First-principles data

compound & space group & observed & method & low-frequency dielectric constant \\
\hline
actinium arsenide (AcAs) & #225 & - & HSEsol & 42.2 \\
As1 P4 & #36 & - & HSEsol & 7.4 \\
sodium copper titanium oxide (Na5Cu3Ti4O12) & #12 & - & r²SCANh & 19.2 \\
Au1 P3 Si2 & #36 & - & HSEsol & 14.4 \\
H1 P3 Si1 & #146 & - & r²SCAN & 9.9 \\
Ag1 Al2 F12 Li1 Na4 & #146 & - & r²SCAN & 8.8 \\
Gd2Ti2O7 & Fd-3m & - & r²SCAN, with HSE06's ε∞ & 325.2 \\
ScTaO4 & P-421m & - & r²SCAN & 35.4 \\
chromium titanium oxide (Cr2Ti2O7) & #2 & - & r²SCAN+U, with HSE06's ε∞ & 20.5 \\
H1 Mo1 O2 & #160 & - & r²SCAN+U, with HSE06's ε∞ & 8.7 \\
K4TaNb3O8F8 & P2/c & - & r²SCANh & 81.5 \\
Cu3 Ge1 Na6 O12 Ti2 & #2 & - & r²SCAN+U, with HSE06's ε∞ & 16.6 \\
Cd1 Ga18 P18 S1 & #1 & - & r²SCANh & 11.2 \\
niobium molybdenum oxide (Nb2Mo3O14) & #11 & - & r²SCAN+U & 28.3 \\
B1 Be2 Cu1 S4 & #31 & - & r²SCAN & 7.8 \\
TmY7Ac8O24 & P1 & - & r²SCAN & 29.0 \\
Ga2GeSi2As2Se2 & P21 & - & r²SCANh & 11.9 \\
sodium niobium oxide (NaNbO3) & #7 & NaNbO3 (Pbcm): static permittivity 600 (single crystal) & r²SCAN & 56.2 \\
calcium bismuth telluride (CaBi2Te4) & #166 & - & r²SCAN+rVV10 & 36.6 \\
titanium niobium vanadium oxide (TiNbVO6) & #4 & - & r²SCAN, with HSE06's ε∞ & 146.0 \\
B2 O6 Si1 Sr1 & #148 & - & r²SCAN & 8.5 \\
Br1 La1 O1 & #129 & Br1 La1 O1 (tetragonal layered, P4/nmm): static permittivity 9 (nanostructure, along c, 300 K, Dirac point shift in dual-gated graphene field-effect devices) & r²SCAN & 14.6 \\
Li5Mg2AlP4 & I-42m & - & r²SCAN & 10.8 \\
C2 Mn1 O6 Sr1 & #167 & - & r²SCAN+U, with HSE06's ε∞ & 9.9 \\
B2 O4 Sr1 & #5 & - & r²SCAN & 6.4 \\
N1 O2 Sr1 Ta1 & #9 & N1 O2 Sr1 Ta1 (alloy, I4/mcm): static permittivity 80 (film, capacitance) & r²SCANh & 63.8 \\
rubidium niobium oxide (RbNbO3) & #99 & RbNbO3 (Amm2): static permittivity 76 (powder, 200 K, dielectric measurement) & r²SCAN & 30.1 \\
Mg3Cd4SnTe8 & R3m & - & r²SCAN+rVV10 & 11.9 \\
wurtzite BeTe & #186 & - & HSEsol & 7.8 \\
beryllium titanium oxide (BeTiO3) & #148 & - & r²SCANh & 19.3 \\
lutetium zirconium oxide (Lu2ZrO5) & #63 & - & r²SCAN0 & 10.8 \\
S2 Te1 Zn3 & #9 & - & r²SCANh & 9.2 \\